We ran r2SCAN on HfSnS4 (space group Pc) and found that its atomic volume is 20.9 Å^3/atom.
We ran PBEsol on ZnGe₃O₇ (space group C2) and found that its atomic volume is 11.1 Å^3/atom.
When TiSnS₄ (space group Imma) (-3% biaxial strain in the (001) plane) is calculated with PBEsol, the atomic volume is 20.8 Å^3/atom.
We ran rev-vdW-DF2 on TiMoS₂Te₂ (space group P3m1) and found that its atomic volume is 22.0 Å^3/atom.
When rutile NbO2 (space group P42/mnm) is calculated with PET-MAD-S 1.6 (machine-learned potential), the atomic volume is 11.8 Å^3/atom. When NbO2 (I41/a) is measured, the volume is 11.71 Å³/atom (diffraction).
When ordered WS₁.₅Se₀.₅ (space group P6̄m2) (P-6m2 order with 20% unlike pairs) is calculated with GFN1-xTB (tight binding) (remark: doubtful: it relaxed to a cell whose proportions differ from the given one's by over 8%), the atomic volume is 17.4 Å^3/atom.
When PdNi₃Ge₄ (space group Pm) is calculated with SevenNet-0 (machine-learned potential), the atomic volume is 14.4 Å^3/atom.
We ran MACE-MPA-0 (machine-learned potential) on ErGa₃ (space group Pm3̄m) (at 5 GPa) and found that its atomic volume is 18.1 Å^3/atom. Experiment gives ErGa3 (Pm-3m) at ambient pressure a volume of 18.67 Å³/atom (diffraction).
When thoria (ThO₂) (space group Fm3̄m) (-2% biaxial strain in the (001) plane) is calculated with SevenNet-l3i5 (machine-learned potential), the atomic volume is 14.4 Å^3/atom. In the lab, unstrained ThO2 (Fm-3m) shows a volume of 14.57 Å³/atom (diffraction).
We ran r2SCAN on Bi₂TiAlO₆ (space group Fm3̄m) and found that its atomic volume is 11.4 Å^3/atom.
We ran PET-MAD-S 1.6 (machine-learned potential) on C (space group Fd-3m) (+1% biaxial strain in the (001) plane) and found that its atomic volume is 5.7 Å^3/atom. When unstrained C (Fd-3m) is measured, the volume is 5.67 Å³/atom (323 K, diffraction).
We ran PET-OMAD-S+D3(BJ) (machine-learned potential) on ordered Sb₂S₁.₅Se₁.₅ (space group Pm) (-1.2% biaxial strain in the (001) plane) and found that its atomic volume is 22.8 Å^3/atom.
We ran PBEsol on ZnGeN2 (space group R3m) (at 10 GPa) and found that its atomic volume is 10.9 Å^3/atom. In the lab, ZnGeN2 (Pna21) at ambient pressure shows a volume of 11.40 Å³/atom (diffraction).
We ran optB88-vdW on In₂NP (space group R3m) and found that its atomic volume is 21.3 Å^3/atom.
When cubic perovskite RbMgF3 (space group Pm-3m) is calculated with PET-OMat-S+D3(BJ) (machine-learned potential), the atomic volume is 13.7 Å^3/atom.
When monoclinic tungsten(VI) oxide (space group P2₁/c) (-2% biaxial strain in the (001) plane) is calculated with PET-OMat-S (machine-learned potential) (remark: doubtful), the atomic volume is 13.9 Å^3/atom. Experiment gives unstrained WO3 (P21/c) a volume of 13.22 Å³/atom (diffraction).
When MnCoNi₂ (space group Pmm2) (-1.5% biaxial strain in the (001) plane) is calculated with PBEsol, the atomic volume is 10.4 Å^3/atom.
We ran SevenNet-0+D3(BJ) (machine-learned potential) on MgCd₂ZnO₄ (space group P3m1) and found that its atomic volume is 14.2 Å^3/atom.
When ordered Sn₀.₁₂₅Si₀.₃₇₅Ge₀.₅ (space group P4̄3m) (-2.25% biaxial strain in the (111) plane) is calculated with CHGNet 0.3.0 (machine-learned potential), the atomic volume is 23.5 Å^3/atom.
When cubic perovskite BTO is calculated with PBEsol, the atomic volume is 12.5 Å^3/atom. When it is measured, the volume is 12.87 Å³/atom (diffraction).
When Ca₂Sc₂CAs₂ (space group P6̄m2) (+1.2% uniaxial strain along [0001]) is calculated with PBEsol, the atomic volume is 22.8 Å^3/atom.
We ran PET-OMat-S (machine-learned potential) on HfZrTi2O8 (space group P2) (+1% uniaxial strain along [010]) and found that its atomic volume is 11.6 Å^3/atom.
We ran GFN1-xTB (tight binding) on B3 aluminum phosphide (-1.6% uniaxial strain along [110]) and found that its atomic volume is 21.3 Å^3/atom.
We ran r2SCAN on scandium monotelluride (ScTe) (space group P6₃/mmc) (+3% uniaxial strain along [0001]) and found that its atomic volume is 25.7 Å^3/atom. In the lab, unstrained ScTe (P63/mmc) shows a volume of 24.71 Å³/atom (293 K, diffraction).